Q: What does DFT-LDA give for VB in Fm-3m (-1.5% uniaxial strain along [110])?
A: The average volume per atom is 9.3 Å^3/atom.
In experiments on unstrained VB (Cmcm), the volume is 9.43 Å³/atom (diffraction).

Task: estimate the WC result for ScInGa2S6 in R3.
Answer: average volume per atom 19.9 Å^3/atom